DFT results

According to MACE-MPA-0 (machine-learned potential), monoclinic Ni2IrCoV2Si6 (Pc) (2 + 2 superlattice) has a shear modulus (Hill average) of 51.10 GPa, a Young's modulus (Hill average) of 137.9 GPa, a Poisson's ratio (Hill average) of 0.349, a longitudinal speed of sound in a polycrystal of 5.936 km/s, a transverse speed of sound in a polycrystal of 2.857 km/s and an elastic Debye temperature of 395.6 K.
At the MACE-MPA-0 (machine-learned potential) level, monoclinic ordered Cs0.75Rb0.25SnSb (Cm) shows a shear modulus (Hill average) of 9.87 GPa, a Young's modulus (Hill average) of 25.07 GPa, a highest zone-centre vibration of the computed cell of 141.3 cm⁻¹, a Poisson's ratio (Hill average) of 0.270, a longitudinal speed of sound in a polycrystal of 2.526 km/s and a transverse speed of sound in a polycrystal of 1.419 km/s.
According to PET-OMat-S (machine-learned potential), tetragonal PtIrCo2Zr8 (P422) (1 + 1 superlattice) has a shear modulus (Hill average) of 21.32 GPa, a Young's modulus (Hill average) of 60.46 GPa, a Poisson's ratio (Hill average) of 0.418, a longitudinal speed of sound in a polycrystal of 4.160 km/s, a transverse speed of sound in a polycrystal of 1.561 km/s and an elastic Debye temperature of 195.8 K.
According to SevenNet-l3i5 (machine-learned potential), tetragonal Pd2YSiP (I4mm) has a shear modulus (Hill average) of 37.89 GPa, a Young's modulus (Hill average) of 104.0 GPa, an elastic constant C11 of 179.3 GPa, an elastic constant C12 of 104.1 GPa, an elastic constant C13 of 115.6 GPa and an elastic constant C33 of 189.3 GPa.
At the SevenNet-0 (machine-learned potential) level, NbNiPt (Pmmm) (1 + 1 superlattice) shows a shear modulus (Hill average) of 45.78 GPa, a Young's modulus (Hill average) of 127.9 GPa, a Poisson's ratio (Hill average) of 0.396, a longitudinal speed of sound in a polycrystal of 4.500 km/s, a transverse speed of sound in a polycrystal of 1.865 km/s and an elastic Debye temperature of 257.2 K.
According to MACE-MPA-0 (machine-learned potential), monoclinic ordered PtSn0.5Ge0.5O (Pc) (1 + 1 superlattice) has a shear modulus (Hill average) of 40.86 GPa, a Young's modulus (Hill average) of 110.0 GPa, a highest zone-centre vibration of the computed cell of 474.2 cm⁻¹, a Poisson's ratio (Hill average) of 0.346, a longitudinal speed of sound in a polycrystal of 4.016 km/s and a transverse speed of sound in a polycrystal of 1.947 km/s.
According to PET-OMAD-S (machine-learned potential), monoclinic ordered Cs0.5Rb0.5Mg0.5Cd0.5Sb (Pm) (2 + 2 superlattice) has a shear modulus (Hill average) of 11.68 GPa, a Young's modulus (Hill average) of 29.12 GPa, a Poisson's ratio (Hill average) of 0.246, a longitudinal speed of sound in a polycrystal of 2.676 km/s, a transverse speed of sound in a polycrystal of 1.553 km/s and an elastic Debye temperature of 158.1 K.
At the PET-OMat-S (machine-learned potential) level, trigonal GaAl4Mn2Ge (P-3m1) (2 + 2 superlattice) shows a shear modulus (Hill average) of 34.58 GPa, a Young's modulus (Hill average) of 93.94 GPa and a Poisson's ratio (Hill average) of 0.358.
According to MACE-MPA-0 (machine-learned potential), hexagonal DyH3 (P6_3/mmc) has a shear modulus (Hill average) of 67.40 GPa, a Young's modulus (Hill average) of 163.9 GPa, an elastic constant C11 of 230.8 GPa, an elastic constant C12 of 68.05 GPa, an elastic constant C13 of 20.87 GPa and an elastic constant C33 of 196.0 GPa.
At the PET-MAD-S 1.6 (machine-learned potential) level, orthorhombic ordered ZrSi0.5Ge0.5 (Pmc2_1) (1 + 1 superlattice) shows a shear modulus (Hill average) of 76.37 GPa, a Young's modulus (Hill average) of 189.5 GPa, a highest zone-centre vibration of the computed cell of 332.8 cm⁻¹, a Poisson's ratio (Hill average) of 0.240, a longitudinal speed of sound in a polycrystal of 5.891 km/s and a transverse speed of sound in a polycrystal of 3.444 km/s.
According to MACE-MPA-0 (machine-learned potential), monoclinic AgFeCo8 (P2/m) (1 + 1 superlattice) has a shear modulus (Hill average) of 76.87 GPa, a Young's modulus (Hill average) of 200.6 GPa, a Poisson's ratio (Hill average) of 0.305, a longitudinal speed of sound in a polycrystal of 5.534 km/s, a transverse speed of sound in a polycrystal of 2.931 km/s and an elastic Debye temperature of 428.6 K.
According to DFT (PBEsol), rock-salt PbSe has a shear modulus (Hill average) of 30.33 GPa, a Young's modulus (Hill average) of 76.61 GPa, an elastic constant C11 of 138.4 GPa, an elastic constant C12 of 11.63 GPa, an elastic constant C44 of 17.60 GPa and a Poisson's ratio (Hill average) of 0.263. When it is measured, the shear modulus is 25.3 GPa (rock salt, ultrasonic sound velocity), the Young's modulus is 65.2 GPa (300 K, from measured sound speeds, ultrasonic pulse-echo), the C11 is 124 GPa (300 K), the C12 is 19.3 GPa (300 K), the C44 is 16.42 GPa (rock salt, 195.8 K) and the Poisson's ratio is 0.28.
According to PET-OMat-S (machine-learned potential), orthorhombic Cr2WReTa4 (Pmm2) has a shear modulus (Hill average) of 85.23 GPa, a Young's modulus (Hill average) of 228.1 GPa, a highest zone-centre vibration of the computed cell of 260.9 cm⁻¹, a Poisson's ratio (Hill average) of 0.338, a longitudinal speed of sound in a polycrystal of 4.714 km/s and a transverse speed of sound in a polycrystal of 2.332 km/s.
At the DFT (PBEsol) level, orthorhombic GaAlTiCd (Pmmm) (3 + 3 superlattice) (remark: doubtful: differences from other cells or methods may come from unequal k-meshes, smearings or other settings) shows a shear modulus (Hill average) of 64.17 GPa and a Young's modulus (Hill average) of 160.1 GPa.
According to DFT (PBEsol), wurtzite CdSe has a shear modulus (Hill average) of 14.81 GPa, a Young's modulus (Hill average) of 40.58 GPa, an elastic constant C11 of 72.97 GPa, an elastic constant C12 of 44.55 GPa, an elastic constant C13 of 38.03 GPa and an elastic constant C33 of 82.51 GPa. Measurements on CdSe (P63mc) find a shear modulus of 15.3 GPa, a Young's modulus of 42.17 GPa (polycrystal, 295 K, from pulse-echo speeds of sound), a C11 of 74 GPa (hexagonal, class 6mm), a C12 of 45.2 GPa, a C13 of 39.3 GPa (at room temperature, on a single crystal) and a C33 of 84.3 GPa (hexagonal, single crystal, 298 K).
According to Stillinger-Weber (force field), trigonal ordered CdSe0.5S0.5 (P3m1) (1 + 1 superlattice) has a shear modulus (Hill average) of 35.97 GPa, a Young's modulus (Hill average) of 89.21 GPa, a Poisson's ratio (Hill average) of 0.240, a longitudinal speed of sound in a polycrystal of 4.448 km/s, a transverse speed of sound in a polycrystal of 2.601 km/s and an elastic Debye temperature of 289.1 K.
According to MACE-MPA-0 (machine-learned potential), orthorhombic CoFeMn10 (Cmmm) (1 + 1 superlattice) has a shear modulus (Hill average) of 75.33 GPa, a Young's modulus (Hill average) of 192.5 GPa, a Poisson's ratio (Hill average) of 0.278, a longitudinal speed of sound in a polycrystal of 5.415 km/s, a transverse speed of sound in a polycrystal of 3.005 km/s and an elastic Debye temperature of 447.8 K.
According to PET-MAD-S 1.6+D3(BJ) (machine-learned potential), ZnCdAs4 (P2221) (2 + 2 superlattice) has a shear modulus (Hill average) of 25.66 GPa, a Young's modulus (Hill average) of 65.34 GPa, a Poisson's ratio (Hill average) of 0.273, a longitudinal speed of sound in a polycrystal of 3.771 km/s, a transverse speed of sound in a polycrystal of 2.106 km/s and an elastic Debye temperature of 246.0 K.
According to PET-OMat-S (machine-learned potential), trigonal ordered PdPtSi0.5Ge0.5 (P3m1) (1 + 1 superlattice) has a shear modulus (Hill average) of 52.66 GPa, a Young's modulus (Hill average) of 142.0 GPa, a highest zone-centre vibration of the computed cell of 306.2 cm⁻¹, a Poisson's ratio (Hill average) of 0.349, a longitudinal speed of sound in a polycrystal of 4.287 km/s and a transverse speed of sound in a polycrystal of 2.067 km/s.
At the PET-MAD-S 1.6 (machine-learned potential) level, tetragonal PbCdAs2 (I-42d) shows a shear modulus (Hill average) of 19.55 GPa, a Young's modulus (Hill average) of 51.86 GPa, an elastic constant C11 of 65.24 GPa, an elastic constant C12 of 42.02 GPa, an elastic constant C13 of 41.76 GPa and an elastic constant C33 of 66.15 GPa.
At the DFT (PBEsol) level, Cd3Hg3S4Se2 (P1) (1 + 1 superlattice) shows a shear modulus (Hill average) of 15.65 GPa, a Young's modulus (Hill average) of 43.06 GPa, a highest zone-centre vibration of the computed cell of 283.0 cm⁻¹, a Poisson's ratio (Hill average) of 0.375, a longitudinal speed of sound in a polycrystal of 3.486 km/s and a transverse speed of sound in a polycrystal of 1.557 km/s.
According to PET-OMat-S (machine-learned potential), orthorhombic FeRu2Sc3 (Cmmm) has a shear modulus (Hill average) of 38.63 GPa, a Young's modulus (Hill average) of 102.4 GPa, a highest zone-centre vibration of the computed cell of 250.7 cm⁻¹, a Poisson's ratio (Hill average) of 0.325, a longitudinal speed of sound in a polycrystal of 4.751 km/s and a transverse speed of sound in a polycrystal of 2.418 km/s.
According to MACE-MPA-0 (machine-learned potential), tetragonal VDy2AsO8 (I-4m2) (1 + 1 superlattice) has a shear modulus (Hill average) of 52.51 GPa, a Young's modulus (Hill average) of 139.4 GPa, a highest zone-centre vibration of the computed cell of 864.6 cm⁻¹, a Poisson's ratio (Hill average) of 0.327, a longitudinal speed of sound in a polycrystal of 5.912 km/s and a transverse speed of sound in a polycrystal of 2.998 km/s.
At the EAM (force field) level, tetragonal NiCoPd4 (P4/nmm) shows a shear modulus (Hill average) of 55.47 GPa, a Young's modulus (Hill average) of 151.1 GPa, an elastic constant C11 of 272.1 GPa, an elastic constant C12 of 115.8 GPa, an elastic constant C13 of 163.0 GPa and an elastic constant C33 of 217.3 GPa.
At the EAM (force field) level, NiPtCu6 (I4mm) (1 + 1 superlattice) shows a shear modulus (Hill average) of 59.62 GPa, a Young's modulus (Hill average) of 157.4 GPa, a highest zone-centre vibration of the computed cell of 286.3 cm⁻¹, a Poisson's ratio (Hill average) of 0.320, a longitudinal speed of sound in a polycrystal of 4.460 km/s and a transverse speed of sound in a polycrystal of 2.293 km/s.
At the MACE-MPA-0 (machine-learned potential) level, CdTiGa2 (P4/mmm) shows a shear modulus (Hill average) of 49.69 GPa, a Young's modulus (Hill average) of 127.3 GPa, an elastic constant C11 of 151.0 GPa, an elastic constant C12 of 62.37 GPa, an elastic constant C13 of 72.21 GPa and an elastic constant C33 of 156.8 GPa.
According to DFT (PBEsol), monoclinic Hg3S2Se (Cc) has a shear modulus (Hill average) of 15.17 GPa, a Young's modulus (Hill average) of 41.80 GPa, a Poisson's ratio (Hill average) of 0.378, a longitudinal speed of sound in a polycrystal of 3.158 km/s, a transverse speed of sound in a polycrystal of 1.400 km/s and an elastic Debye temperature of 157.5 K.
According to DFT (PBEsol), tetragonal ordered PbSe0.5S0.5 (P4/nmm) (2 + 2 superlattice) has a shear modulus (Hill average) of 31.14 GPa, a Young's modulus (Hill average) of 78.85 GPa, a Poisson's ratio (Hill average) of 0.266, a longitudinal speed of sound in a polycrystal of 3.484 km/s, a transverse speed of sound in a polycrystal of 1.967 km/s and an elastic Debye temperature of 216.8 K.
According to MACE-MPA-0 (machine-learned potential), MgPb2SnSe4 (C2/m) has a shear modulus (Hill average) of 20.77 GPa, a Young's modulus (Hill average) of 54.24 GPa, a Poisson's ratio (Hill average) of 0.306, a longitudinal speed of sound in a polycrystal of 3.343 km/s, a transverse speed of sound in a polycrystal of 1.769 km/s and an elastic Debye temperature of 195.5 K.
At the MACE-MPA-0 (machine-learned potential) level, orthorhombic ordered CoZnSn0.5Ge0.5 (Amm2) (1 + 1 superlattice) shows a shear modulus (Hill average) of 49.40 GPa, a Young's modulus (Hill average) of 129.1 GPa, a highest zone-centre vibration of the computed cell of 260.4 cm⁻¹, a Poisson's ratio (Hill average) of 0.306, a longitudinal speed of sound in a polycrystal of 4.820 km/s and a transverse speed of sound in a polycrystal of 2.546 km/s.
At the PET-MAD-S 1.6 (machine-learned potential) level, monoclinic SnPbCdZnRb4 (Cm) shows a shear modulus (Hill average) of 6.01 GPa, a Young's modulus (Hill average) of 15.45 GPa, a highest zone-centre vibration of the computed cell of 219.2 cm⁻¹, a Poisson's ratio (Hill average) of 0.285, a longitudinal speed of sound in a polycrystal of 2.177 km/s and a transverse speed of sound in a polycrystal of 1.194 km/s.
According to PET-OMat-S (machine-learned potential), monoclinic Hf4Y2C3N3 (P2/m) (1 + 1 superlattice) has a shear modulus (Hill average) of 157.2 GPa, a Young's modulus (Hill average) of 375.7 GPa, a Poisson's ratio (Hill average) of 0.195, a longitudinal speed of sound in a polycrystal of 6.356 km/s, a transverse speed of sound in a polycrystal of 3.911 km/s and an elastic Debye temperature of 545.6 K.